SrCuSb (P63/mmc): theory against experiment

Longitudinal speed of sound. Experiment gives 4.24 km/s (at room temperature, by ultrasonic pulses, on a polycrystal) and 4.237 km/s (polycrystal, 295 K, ultrasonic pulse). Calculations give 3.941 km/s with PET-OMat-S (machine-learned potential), 4.3 km/s with r²SCAN+rVV10, 4.232 km/s with r²SCAN and 4.147 km/s with PBEsol.

Shear modulus. Experiment gives 35 GPa (polycrystal, 99% dense, 295 K, sing-around ultrasonics). Calculations give 39.9 GPa with r²SCAN+rVV10, 31.49 GPa with PET-OMat-S (machine-learned potential), 36.59 GPa with PBEsol and 38 GPa with r²SCAN.